| formula | space group | case | functional | remark | result | measured |
|---|---|---|---|---|---|---|
| Hf2 N5 Nb1 Ti2 | R3m | +1% biaxial strain in the (0001) plane | PET-OMat-S (machine-learned potential) | - | volume per atom 10.8 Å³/atom | - |
| O3 Pb1 Zr1 | P4mm | - | LDA | without LO-TO splitting | highest-frequency Γ mode without LO–TO splitting 573 cm^-1 | - |
| Hf3GeO8 | C2/m | - | MACE-MPA-0+D3(BJ) (machine-learned potential) | - | volume per atom 11.8 Å³/atom | - |
| C6 Nb2 Ta1 Ti3 | P2/m | +3% shear strain between [100] and [001] | PBE | - | density of states within about 0.4 eV of the Fermi energy 0.304 states/eV per atom | - |
| NbMoAl10 | R-3 | - | PBEsol | - | volume per atom 15.6 Å³/atom | - |
| Hf1 O2 S1 Sn1 | P4/mmm | - | HSE06@PBE | - | theoretical E_gap 1.25 eV | - |
| Cd1 I3 K1 | Pm-3m | - | PBEsol | - | lowest zone-center optical phonon frequency (negative if imaginary) -37.07 cm^-1 | - |
| Cr1 Se4 Ta1 | - | sheet, +1.6% uniaxial strain along a shortest lattice vector, other dimensions held | optB88-vdW | - | E_vac − E_F 5.40 eV | - |
| B6 N5 P1 | R32 | at 1 GPa | optB88-vdW | - | hole effective mass (harmonic mean over directions) 0.470 m_e | - |
| B6NSb5 | P3m1 | - | LDA | - | density of states within about 0.4 eV of the Fermi energy 0.105 states/eV per atom | - |
| InGaSb2 | P3m1 | - | PBEsol | - | single-crystal elastic constant C44 19.40 GPa; Hill-averaged Poisson ratio 0.282; empirical Vickers hardness estimate 3.544 GPa; polycrystalline longitudinal elastic wave velocity v_l 3.704 km s⁻¹; speed of sound (shear waves, polycrystal) 2.042 km s⁻¹; Debye temperature from elastic wave velocities 214.4 K | - |
| SD-Li2PNO2 | - | +3% biaxial strain in the (010) plane, other dimensions held | r2SCAN | - | lowest zone-center optical phonon frequency (negative if imaginary) 192.7 cm^-1; mean high-frequency relative permittivity 2.819; direction-averaged n(0) 1.679 | - |
| Cr1 Mo2 N3 | Cmc2_1 | +1.2% biaxial strain in the (001) plane | r2SCAN | - | density of states within about 0.4 eV of the Fermi energy 0.628 states/eV per atom; energy relative to the unstrained structure 4.835 meV/atom; ⟨σ_∥⟩ (tension positive) 6.664 GPa | - |
| Al2 Fe1 Rh1 | Fm-3m | - | PBE | - | K_0 190 GPa | - |
| Ca2 Nb1 O6 Sn1 | Pmm2 | on the lattice of Ca2TiSnO6 | PBEsol | - | density of states within about 0.2 eV of the Fermi energy 0.237 states/eV per atom | - |
| Br3 Cs2 I3 Pb2 | Cmmm | +0.75% biaxial strain in the (010) plane | PBE0@PBE | - | theoretical smallest valence-to-conduction band gap at the same k-point 2.569 eV | Br3 Cs2 I3 Pb2 (alloy, Pnma): band gap 2.17 eV (film, 295 K, optical absorption) |
| C1 O8 Sn3 | C2 | - | PBEsol | - | volumetric mass density 5.546 g/cc; average nearest-neighbor distance 1.763 angstrom; a-axis lattice constant 5.903 angstrom; b-axis lattice constant 5.716 angstrom; cell parameter along the c axis 8.810 angstrom; conventional unit cell angle β 91.65 degrees | - |
| Fe | Fm-3m | +1.6% biaxial strain in the (001) plane | PBE | doubtful | volume per atom 10.6 Å³/atom | unstrained Fe (Im-3m): volume 11.78 Å³/atom (298 K, diffraction) |
| LiZnGa2 | P2/m | - | r2SCAN | - | volume per atom 15.5 Å³/atom | - |
| SiO2 | P6222 | +0.8% biaxial strain in the (11-20) plane | PBE | doubtful | hole effective mass (harmonic mean over directions) 2.977 m_e | - |
| MgZn5O6 | C222 | -3% uniaxial strain along [001] | r²SCAN+rVV10 | - | effective mass of electrons 0.22 m_e | - |
| As1 Ga4 P2 Sb1 | Pmm2 | - | GFN1-xTB (tight binding) | - | Debye temperature from elastic wave velocities 300.3 K | - |
| GaAlO3 | R-3c | on the lattice of InAlO3 | r2SCAN | - | theoretical smallest valence-to-conduction band gap at the same k-point 2.693 eV | GaAlO3 (alloy, R-3c): band gap 6.45 eV (film, XPS energy-loss onset) |
| Co1 Ir7 Ti4 | C2/m | at 5 GPa | PBEsol | - | density of states within about 0.4 eV of the Fermi energy 1.204 states/eV per atom | - |